Calculated properties

Al incorporated on the Sn sublattice (next to 3 S and 3 Se) in Sn₄S₅Se₃ (R3m, No. 160) (site fraction 1/8) was studied in DFT-r2SCAN, where its theoretical maximum gap around the Fermi energy equals 0.728 eV and its theoretical occupied-unoccupied gap equals 0.000 eV. Experimentally, undoped SnS1.25Se0.75 (alloy, P-3m1) has an optical gap of 1.71 eV (300 K, piezoreflectance). SiO2 (Pna21) was studied in HSE06@PBE, where its theoretical maximum gap around the Fermi energy equals 7.516 eV and its theoretical occupied-unoccupied gap equals 7.516 eV. In the lab, SiO2 (phase not stated) shows a band gap of 9.0 eV (indirect). Within DFT-PBEsol, neutral interstitial He in columbite TiO₂ (simulation box of 24 atoms) is found to have a theoretical maximum gap around the Fermi energy of 2.564 eV and a theoretical occupied-unoccupied gap of 2.564 eV. Experimentally, TiO2 (Pbcn) has a band gap of 3.18 eV (powder, nanostructure, valence-loss EELS and UV-VIS diffuse reflectance). Vanadium incorporated on the W sublattice in WSeTe (P6₃mc, No. 186) ((0001)-oriented, in-plane biaxial strain of -1.5%, 1 of 8 sites doped) was studied in DFT-HSE06, where its theoretical maximum gap around the Fermi energy equals 0.630 eV and its theoretical occupied-unoccupied gap equals 0.000 eV. A neutral Li-site vacancy (site 1 of 2) in Li₄GeO₄ (Cmcm, No. 63) (simulation box of 36 atoms) was studied in DFT-PBE, where its theoretical maximum gap around the Fermi energy equals 4.445 eV and its theoretical occupied-unoccupied gap equals 0.000 eV. Neutral W on the S site (next to 1 Mo and 2 W) in W₃MoS₄Se₄ (Pmm2, No. 25) (simulation box of 24 atoms) was studied in DFT-HSE06 (remark: doubtful), where its theoretical maximum gap around the Fermi energy equals 0.706 eV. ZrTiO₄ (Pmc2₁, No. 26) was studied in HSEsol, where its theoretical maximum gap around the Fermi energy equals 4.346 eV and its theoretical occupied-unoccupied gap equals 4.346 eV. In experiments on ZrTiO4 (alloy, Pbcn), the band gap is 3.65 eV (diffuse reflectance at room temperature). In₂Ga₂AsP₃ (R3m, No. 160) was studied in mBJ, where its theoretical maximum gap around the Fermi energy equals 0.941 eV and its theoretical occupied-unoccupied gap equals 0.941 eV. Within MS2, a neutral Pb vacancy in rock-salt PbTe (Fm-3m) (32-atom cell) (remark: doubtful: the moment doesn't fit the electron count, so bands are partly filled on this k-mesh) is found to have a theoretical maximum gap around the Fermi energy of 0.646 eV and a theoretical occupied-unoccupied gap of 0.000 eV. When undoped PbTe (Fm-3m) is measured, the band gap is 0.29 eV (powder, diffuse reflectance). PbSn₄Te₅ (I4/mmm, No. 139) was studied in DFT-HSE06, where its theoretical maximum gap around the Fermi energy equals 0.337 eV and its theoretical occupied-unoccupied gap equals 0.337 eV. N incorporated on the O sublattice (site 3 of 3) in BaSrTi₂O₆ (Amm2, No. 38) (16.7% N substitution) was studied in PBE0, where its theoretical maximum gap around the Fermi energy equals 1.058 eV, its net spin magnetization integrated over the cell equals 1 μB and its maximum spin magnetic moment on a single atom equals 0.583 μB. Experiment gives Ba0.5Sr0.5TiO3 (alloy, Pm-3m) an optical gap of 3.96 eV (film). Te incorporated on the Cl sublattice in orthorhombic CaCl₂ (Pnnm, No. 58) (site fraction 1/16) was studied in DFT-PBEsol, where its theoretical maximum gap around the Fermi energy equals 2.918 eV and its theoretical occupied-unoccupied gap equals 0.666 eV. When undoped CaCl2 (Pnnm) is measured, the band gap is 10.5 eV (single crystal, XPS and quantum yield). A neutral O vacancy (next to 1 Nb) in perovskite-type RbNbO3 (Amm2) (30-atom cell) was studied in WC, where its theoretical maximum gap around the Fermi energy equals 1.851 eV and its theoretical occupied-unoccupied gap equals 0.000 eV. A neutral Se vacancy in Cd2SeTe (P3m1) (36-atom cell) was studied in DFT-PBE, where its theoretical maximum gap around the Fermi energy equals 0.811 eV and its theoretical occupied-unoccupied gap equals 0.811 eV. SnGe₂SSe₂ (P3m1, No. 156) was studied in LAK (remark: doubtful: the k-points may have missed a band edge, or a crossing of bands), where its theoretical maximum gap around the Fermi energy equals 0.286 eV and its theoretical occupied-unoccupied gap equals 0.286 eV. Neutral Si on the Cd site in CdSnSi₂O₆ (C2/c, No. 15) (simulation box of 40 atoms) was studied in HSE06@PBE, where its theoretical maximum gap around the Fermi energy equals 3.116 eV and its theoretical occupied-unoccupied gap equals 3.116 eV. A neutral O vacancy (next to 2 Ge and 1 Ti) in TiGeO4 (Cmmm) (24-atom cell) was studied in HSEsol, where its theoretical maximum gap around the Fermi energy equals 0.931 eV and its theoretical occupied-unoccupied gap equals 0.931 eV. Within DFT-PBE, Bi incorporated on the Pb sublattice in tetragonal PbTiO₃ (site fraction 1/6) is found to have a theoretical maximum gap around the Fermi energy of 2.074 eV and a theoretical occupied-unoccupied gap of 0.000 eV. Neutral S on the Se site in Ge₂SSe (Pmn2₁, No. 31) (simulation box of 32 atoms) was studied in PBE0@PBE, where its theoretical maximum gap around the Fermi energy equals 2.117 eV and its theoretical occupied-unoccupied gap equals 2.117 eV. When undoped Ge2SSe (alloy, Pnma) is measured, the band gap is 1.38 eV (polarised absorption and photoreflectance). Within HSE06@PBE, a neutral Te-site vacancy (next to 3 Sb) in BiSbTe₃ (R3m, No. 160) (simulation box of 35 atoms) is found to have a theoretical maximum gap around the Fermi energy of 0.437 eV and a theoretical occupied-unoccupied gap of 0.437 eV. Within DFT-PBEsol, neutral Ga on the Cu site in 2H delafossite CuGaO₂ (simulation box of 32 atoms) is found to have a theoretical maximum gap around the Fermi energy of 0.654 eV and a theoretical occupied-unoccupied gap of 0.654 eV. As measured, undoped CuGaO2 (phase not stated) has an optical gap of 3.6 eV (direct absorption edge, at F and L points). PbSnSTe (R3m, No. 160) was studied in DFT (LDA), where its theoretical maximum gap around the Fermi energy equals 0.322 eV and its theoretical occupied-unoccupied gap equals 0.322 eV. Within DFT (LDA), a neutral Al vacancy (next to 2 As and 2 P) in Al5PSbAs3 (P1) (30-atom cell) is found to have a theoretical maximum gap around the Fermi energy of 0.982 eV and a theoretical occupied-unoccupied gap of 0.000 eV. Ga incorporated on the Zn sublattice in Mg₂ZnO₃ (P-3m1, No. 164) (site fraction 1/4) was studied in PBE0, where its theoretical maximum gap around the Fermi energy equals 3.739 eV and its theoretical occupied-unoccupied gap equals 0.000 eV. Within HSE06@PBE, P incorporated on the N sublattice (next to 3 Al and 1 Ga) in GaAlN₂ (P3m1, No. 156) (site fraction 1/18) is found to have a theoretical maximum gap around the Fermi energy of 3.482 eV and a theoretical occupied-unoccupied gap of 3.482 eV. Ga incorporated on the Zn sublattice (6-fold site) in Zn₂SnSiO₆ (R3, No. 146) (site fraction 1/8) was studied in DFT-PBE, where its theoretical maximum gap around the Fermi energy equals 1.866 eV and its theoretical occupied-unoccupied gap equals 0.000 eV. Hg incorporated on the Al sublattice (site 1 of 3) in InAlN₂ (P3m1, No. 156) (site fraction 1/9) was studied in DFT-PBE, where its theoretical maximum gap around the Fermi energy equals 0.594 eV and its theoretical occupied-unoccupied gap equals 0.000 eV. In the lab, Al0.5In0.5N (alloy, wurtzite, P63mc) shows an optical gap of 2.56 eV (film, sputtered on sapphire, degenerate n-type 10^20-10^21 cm-3, Burstein-Moss shifted). Mg₂GeSiN₄ (P2₁, No. 4) was studied in PBEsol+D3(BJ), where its theoretical maximum gap around the Fermi energy equals 3.462 eV and its theoretical occupied-unoccupied gap equals 3.462 eV. Within HSE06@PBE, Ge₃Br₂I₄ (P-3m1, No. 164) is found to have a theoretical maximum gap around the Fermi energy of 1.822 eV and a theoretical occupied-unoccupied gap of 1.822 eV. Within DFT-PBE, Hf incorporated on the Zr sublattice in cubic perovskite BaZrO₃ (site fraction 1/7) is found to have a theoretical maximum gap around the Fermi energy of 3.225 eV and a theoretical occupied-unoccupied gap of 3.225 eV. Experiment gives undoped BaZrO3 (perovskite, Pm-3m) a band gap of 5.0 eV (powder, optical spectroscopy). Within GFN1-xTB (tight binding), TiS₂ (I4₁/amd, No. 141) is found to have a theoretical maximum gap around the Fermi energy of 0.269 eV and a theoretical occupied-unoccupied gap of 0.269 eV. In the lab, TiS2 (P-3m1) shows a band gap of 0.2 eV (approximate, degenerate semiconductor). Within DFT (LDA), N incorporated on the C sublattice (next to 1 Si and 3 Ti) in TiSi₂C₃ (P6₃mc, No. 186) (16.7% N substitution) (remark: doubtful) is found to have a theoretical maximum gap around the Fermi energy of 0.676 eV.